crystal	symmetry	system	theory	remark	result	measured
SeO2	P41212, no. 92	-	r2SCAN	-	volume 15 Å³/atom	SeO2 (P42/mbc): volume = 14.75 Å³/atom (286 K, diffraction)
Ti3Ru	Immm, no. 71	-	PET-MAD-S 1.6 (machine-learned potential)	-	lowest optical phonon at the zone centre (negative if imaginary) 172.4 cm⁻¹	-
MgGeSe2	P-3m1, no. 164	-	PBEsol	-	elastic constant C13 40.33 GPa; elastic constant C33 121.9 GPa; elastic constant C44 43.62 GPa; Poisson's ratio (Hill average) 0.260; longitudinal speed of sound in a polycrystal 4.799 km/s; transverse speed of sound in a polycrystal 2.733 km/s	-
Fe5Ga	Cmmm, no. 65	-	optB88-vdW	-	calculated band gap 0.0 eV	-
YCuC2	Amm2	-	HSE06	-	density of states within about 0.2 eV of the Fermi level 0.160 states/eV per atom; mean Fermi velocity 6.890 10⁵ m/s	-
CoCu	Pm-3m	-	PET-OMat-S (machine-learned potential)	-	elastic constant C11 148.0 GPa; elastic constant C12 173.9 GPa; elastic constant C44 138.0 GPa	-
L12 TiCo3	Pm-3m, no. 221	+2.4% biaxial strain in the (110) plane	PBEsol+DMFT	-	calculated band gap 0.0 eV	-
PbSn2ZnS4	Cm, no. 8	+1.5% biaxial strain in the (100) plane	PBEsol	doubtful	mean electronic relative permittivity 12.20; long-wavelength refractive index (mean over directions) 3.493	-
Mg4ZnCdO6	C2/m, no. 12	-	rev-vdW-DF2	doubtful: it includes the strain energy of another functional's geometry	formation energy -2.4 eV/atom	-
V2Pd8NiRu	C2/m	-	r2SCAN+SOC	-	calculated band gap 0.0 eV	-
In5GaAsP3Sb2	P1, no. 1	-	r2SCAN	-	mean distance from As to its 4 nearest neighbours 2.617 Å	-
2H-WSe2	P63/mmc, no. 194	+3% shear strain between [11-20] and [0001]	r2SCAN+D3(BJ)	-	lowest optical phonon at the zone centre (negative if imaginary) 20.40 cm⁻¹; mean lattice thermal conductivity at 300 K 38.51 W/(m K); lattice thermal conductivity across the c axis at 300 K 56.70 W/(m K); lattice thermal conductivity along the c axis at 300 K 2.122 W/(m K); mean lattice thermal conductivity at 300 K with a single isotope of each element 41.51 W/(m K)	unstrained WSe2 (P63/mmc): thermal conductivity = 40 W/(m K) (in the basal plane, 295 K, time-domain thermoreflectance), thermal conductivity = 2.45 W/(m K) (along c, 295 K, time-domain thermoreflectance)
CdRh2Sn	Fm-3m	-	HSE06	-	volume 16 Å³/atom	-
CaNbP2	R-3m, no. 166	-	r2SCAN	-	calculated band gap 0.0 eV	-
AgAlP2Se5S	P1, no. 1	-	RS-DDH	-	calculated band gap 2.3 eV	-
ZrSc3Au4	I4mm, no. 107	-	r2SCAN	doubtful: the cell and its end members may not have kept one structure	energy of mixing from ZrAu and ScAu in the P4/nmm structure 43.80 meV/atom	-
MgRhPdZn	F-43m, no. 216	-	PBEsol	-	formation energy -0.6 eV/atom	-
BaPdZnGa	R3m	-	PBEsol	-	elastic constant C13 24.14 GPa; elastic constant C33 74.53 GPa; elastic constant C44 10.41 GPa; Drude plasma energy (mean over directions) 4.727 eV; Drude plasma energy (in the basal plane) 5.507 eV; resistivity times mean free path, ρλ (mean over directions) 15.61 10⁻¹⁶ Ω m²	-
Li3H2F	P-3m1, no. 164	-	PET-MAD-S 1.6 (machine-learned potential)	-	bulk modulus 47 GPa	-
BaTe	Pm-3m	at 1.5 GPa	r2SCAN	-	calculated smallest direct gap 1.445 eV	-
RhNiAg4	Pmmm	-	PBEsol	-	density 10.90 g/cm³; mean distance to the nearest neighbour 2.711 Å; lattice constant a 2.736 Å; lattice constant b 3.928 Å; lattice constant c 8.406 Å; mean distance from the Ni site to its 12 nearest neighbours 2.745 Å	-
PbB2HfSe6	R-3, no. 148	-	r2SCAN	-	electron effective mass 0.39 m_e	-
TaNiGa	F-43m, no. 216	-2% biaxial strain in the (001) plane	PET-OMat-S (machine-learned potential)	-	energy relative to the unstrained cell 12.07 meV/atom; mean in-plane stress, positive in tension -6.306 GPa	-
LaPdZnGe2	I-4m2	+2% biaxial strain in the (110) plane	HSE06	-	lowest optical phonon at the zone centre (negative if imaginary) 44.75 cm⁻¹	-